Simulation summary

In experiments on NiSi2 (Fm-3m), the volume is 13.17 Å³/atom (diffraction). CaF2-type NiSi2 was studied in r2SCAN, where its V/N equals 13 Å3/atom.

Within PET-MAD-S 1.6 (machine-learned potential), ordered GeSe0.5Te0.5 (P4/mmm, #123) (at 2 GPa) is found to have a V/N of 24 Å3/atom.